We ran DFT-LDA on h-BN (#194) and found that its average volume per atom is 8.5 Å3/atom. Experiment gives it a volume of 9.04 Å³/atom (diffraction).